Computed values

WFeNi<sub>6</sub> intermetallic (space group P4/mmm, No. 123) was studied in PBEsol+DMFT, where its maximum dynamically screened moment of a d shell in the paramagnetic state equals 2.650 Bohr magnetons and its maximum short-time (τ = 0) d-shell moment equals 2.805 Bohr magnetons. GeTi3O8 (space group P2/m) was studied in GLLB-SC, where its CBM effective mass equals 0.92 m0. Within hybrid DFT (HSE06), scandium gallium tungsten oxide (Sc<sub>3</sub>Ga<sub>3</sub>WO<sub>12</sub>) (space group R3, No. 146) (lattice fixed to that of Sc<sub>3</sub>In<sub>3</sub>WO<sub>12</sub>) is found to have a nearest-neighbor distance averaged over all atoms of 1.931 Å and a mean distance between the gallium site and the 6 closest atoms of 2.197 Å. Within r2SCAN+SOC, monoclinic BaBiO3 (space group C2/m) (at 6 GPa) is found to have a computed band gap of 0.45 eV. In experiments on In2Se (phase not stated), the density is 6.17 g/cm³. Within DFT (PBEsol), indium selenide (In<sub>2</sub>Se) (space group Pnnm, No. 58) is found to have a unit-cell parameter a of 11.27 Å, a b lattice parameter of 15.22 Å, a c-axis lattice parameter of 3.830 Å, a density of 6.239 g/cm³, a nearest-neighbor distance averaged over all atoms of 2.808 Å and a minimum distance from In to any other atom of 2.771 Å. Within HSE12+SOC, Ti2MnRh2PdGa2 (space group P-4m2) is found to have an electronic density of states near the Fermi level (within about 0.2 eV) of 0.185 states/eV per atom. Within DFT (r2SCAN), As1 Cs1 Na2 Se4 (space group I-42m, No. 121) is found to have a CBM effective mass of 0.78 m0. strontium hafnium selenide (SrHfSe<sub>3</sub>) (space group I4/mcm, No. 140) was studied in MACE-MPA-0 (machine-learned potential) (remark: without LO-TO splitting), where its top zone-centre optical mode equals 242 cm^-1. Within hybrid DFT (HSE06), Mg2PtO4 (space group Cmmm) is found to have a computed direct band gap of 3.672 eV. TiTe2 (space group P63mc) was studied in r2SCAN+rVV10, where its electronic density of states near the Fermi level (within about 0.2 eV) equals 0.432 states/eV per atom. Within vdW-DF3-opt1, Hf3TiBi2As2 (space group P-3m1) (P-3m1 order with 50% unlike pairs) (remark: doubtful: it includes the strain energy of another functional's geometry) is found to have an energy relative to the P3m1 ordering of 0.104 meV atom⁻¹. Measurements on C10H2I2O2S2 (P21/c) find a volume of 16.37 Å³/atom (93 K, diffraction). Within HSE06+D3(BJ), C<sub>10</sub>H<sub>2</sub>I<sub>2</sub>O<sub>2</sub>S<sub>2</sub> (space group P2<sub>1</sub>/c, No. 14) is found to have a mean atomic volume of 16.1 A^3/atom. Within EAM (force field), WAu3 (space group Pmmn) (-0.75% uniaxial strain along [010]) is found to have a mean atomic volume of 17.5 A^3/atom. SrHg<sub>2</sub>InBi intermetallic (space group C2/m, No. 12) (+2% (010) biaxial strain) was studied in DFT (r2SCAN), where its maximum first-shell Sr–neighbour separation r<sub>max</sub> equals 3.963 Å and its lattice strain perpendicular to the (010) planes equals -2.388 %. Within SOGGA, CuGa<sub>3</sub> intermetallic (space group P4<sub>2</sub>/mnm, No. 136) is found to have an electronic density of states near the Fermi level (within about 0.4 eV) of 0.369 states/eV per atom. Within PET-MAD-S 1.6 (machine-learned potential), CsCd<sub>4</sub>Bi<sub>3</sub> intermetallic (space group P4/mmm, No. 123) (uniaxial [110] strain of +1.2%) is found to have a mean atomic volume of 34.1 A^3/atom.